First-principles data

ωB97M-V//ωB97X-D3(BJ) gives the gas-phase electron-impact dissociative ionization IrFCl2 + e⁻ → F⁺ + IrCl2 + 2e⁻ (remark: not checked against measurements) a thermochemical reaction threshold ΔE(0 K) of 20.55 eV.
r2SCAN on r2SCAN+rVV10 geometries predicts that the reaction Si-O + HCl → Si-Cl + H-O of one molecule with one Si-O bond in H-free a-SiO_xC_y with 9 at.% C (cell composition Si42C10O64) (single typical site: bond length 1.63 Å, Si under attack with 4 O neighbors, departing O with 2 Si neighbors and a bond angle of 134°) (remark: the same calculation in r2SCAN+rVV10 missed its lab check on reaction energies; the glass is a bond-switching model; the attacked bond doesn't fully break) has a net reaction energy E_rxn (reference: molecule in vacuum and empty glass matrix, negative values favorable) of 1.34 eV.
optB88-vdW//rev-vdW-DF2 predicts that an IrSi(111) slab [Pnma] (outer planes as cut: Ir/Si/Ir/Si2 at depths of 0.0/0.8/1.1/1.2 Å, axes: 5.6 × 3.3 × 6.3 Å) (remark: not checked against measurements) has an E_vac − EF of 5.05 eV. As measured, IrSi (Pnma) has a work function of 5.08 eV (photoemission in UHV).
HSE06 gives Mg on Si's site next to a vacancy of N in β-Si3N4 [P63/m] (charge -2, spin 1/2, on the N site with 3 Si at a mean 1.73 Å, about Cs symmetry, nucleus: N with 2 Si at 1.66 Å and 1 Mg at 2.00 Å, 3.05 Å from the atom with the most spin) an isotropic ¹⁴N hfcc of 6.78 MHz, an axial part b of the ¹⁴N hyperfine interaction (A∥ = a_iso + 2b) of 0.73 MHz, a net spin within the atom's Voronoi cell of 0.018 electrons, a PAW-sphere s spin population of the atom of 0.002 electrons and a Np↑ − Np↓ in the atom's PAW sphere of 0.008 electrons.
rev-vdW-DF2//r2SCAN+rVV10 predicts that the etch step (*Si)(*SiH)SiH2 + H(g) → (*Si)SiH3 + *SiH• (H• breaking the Si-Si chain bond; once the site has reacted with 1 H2) on (110)-oriented silicon in which every top surface atom carries one H atom (1.25 nm² surface cell) (remark: r2SCAN+rVV10 missed its lab check on barriers; no saddle was found; other bonds change too; semilocal DFT tends to lower or remove radicals' barriers) has an activation energy Ea referenced to the path's starting point of 1.10 eV.
r2SCAN+rVV10 gives an inhibitor layer of thiophene (bound by thiophene → C4H3S* + ½ H2) on bare Cu(111) (1.48 nm² cell, 0.7 molecules per nm²) a fractional coverage based on van der Waals radii of 0.18, a diameter of the largest gap in the layer of 9.2 angstrom and a mean vertical distance from the surface to the molecules' topmost atoms of 4.1 angstrom.
ωB97M-V//ωB97X-D3(BJ) gives the gas-phase dissociation TiPhCl3⁺ → TiCl3 + Ph⁺ (remark: not checked against measurements) an energy of dissociation at 0 K of 1.46 eV.
RPBE//rev-vdW-DF2 gives the reaction CCH2CH2CH(O)CHC* → CCH2CHCH(O)CHC* + H* on Ru(0001) a reaction barrier measured from the adsorbed reactant of 1.15 eV.